Simulation summary

At the SCAN level, 3R-molybdenum(IV) sulfide shows a hole effective mass (harmonic mean over directions) of 0.663 m₀. When MoS2 (2H, P63/mmc) is measured, the hole mass is 0.8 m_e (in the basal plane, 20 K, ARPES).